{"compound": "cubic UAl₃", "space_group": "Pm3̄m", "method": "r2SCAN meta-GGA", "spin moment of U [μB]": 2.30}
{"compound": "USi2", "space_group": "I41/amd", "method": "r2SCANh", "spin moment of U [μB]": 2.33}
{"compound": "UB2", "space_group": "P6/mmm", "method": "vdW-DF-cx", "spin moment of U [μB]": 0.00}
{"compound": "tetragonal UAs₂", "space_group": "P4/nmm", "measured": "ordered moment = 1.61 μB (for U)", "method": "DFT (PBEsol)", "spin moment of U [μB]": 1.28}